DFT results

trigonal Ga3Pd2 [#164] by MACE-MPA-0 (machine-learned potential) (remark: without LO-TO splitting) => ω_max(Γ) 208 cm-1
tetragonal SnAuCu [#139], (001) plane strained biaxially by +0.5% by PET-OMAD-S (machine-learned potential) => lowest Γ-point phonon frequency excluding acoustic modes (imaginary reported as negative) 29.72 cm-1
tetragonal Al3CuCoIr [#99] by AM05 => net magnetic moment μ 0.04 Bohr magnetons per atom
orthorhombic Ga3Al2BP6 [#25] by PET-MAD-S 1.6 (machine-learned potential) => bulk modulus 90 GPa
tetragonal Sn2Ga4TeS [#82] by HSE => volume per atom 27.6 Å³/atom
orthorhombic Zn3PdNi2Sc6 [#65] by GGA-PBEsol => volume per atom 17.0 Å³/atom
monoclinic Au2AgCsSe2 [#12] by PET-OMat-S (machine-learned potential) => bulk modulus 9 GPa
Li2PdH6 [Fm-3m] by HSE => calculated bandgap 3.05 eV
PbAl2HfSe6 [R-3] by r²SCAN (remark: doubtful) => hole conductivity effective mass (directional harmonic mean) 0.380 m₀
triclinic SrAs2SeS3 [#1] by r²SCAN => me* 0.39 m₀
tetragonal EuLaBa10 [#139] by MACE-MPA-0 (machine-learned potential) => lowest Γ-point phonon frequency excluding acoustic modes (imaginary reported as negative) 13.40 cm-1
rhombohedral SrBaSeTe [#160] by PBEsol+D3 => me* 0.35 m₀
SrPtP2 [P2/m] by r²SCAN => lowest Γ-point phonon frequency excluding acoustic modes (imaginary reported as negative) 90.67 cm-1
Hf2P2TeSe [Imm2] by BEEF-vdW => volume per atom 20.2 Å³/atom
CaRhAlSi2 [I-4m2] by GGA-PBEsol (remark: without LO-TO splitting) => ω_max(Γ) 428 cm-1
monoclinic TaNi2PO7 [#8] by GGA-PBEsol (remark: not the ground state) => lowest Γ-point phonon frequency excluding acoustic modes (imaginary reported as negative) 71.75 cm-1
rhombohedral TaScO2 [#160] by GGA-PBEsol => resistivity ρ at 300 K 45.4 μΩ-cm
ScBr2Cl [P1] by r2SCAN+D3(BJ) (remark: without LO-TO splitting) => ω_max(Γ) 330 cm-1
rhombohedral GaTi2N [#166], strained +0.75% in shear between [1-100] and [0001] by HSE => lowest Γ-point phonon frequency excluding acoustic modes (imaginary reported as negative) 130.5 cm-1
tetragonal TiBaN2 [#129] by GGA-PBEsol => volume per atom 15.5 Å³/atom
hexagonal CuGdO2 [#194], (0001) plane strained biaxially by -3% by PBEsol+D3 => net magnetic moment μ 1.75 Bohr magnetons per atom
orthorhombic Ga5PSb4 [#44] by r²SCAN => me* 0.04 m₀
tetragonal Sn2Fe [#140] by BEEF-vdW (remark: not the ground state) => volume per atom 19.6 Å³/atom; vs measured: volume 18.97 Å³/atom (diffraction)
rhombohedral Ti3La4O12 [#148], (11-20) plane strained biaxially by -1.2% by GGA-PBEsol (remark: without LO-TO splitting) => ω_max(Γ) 759 cm-1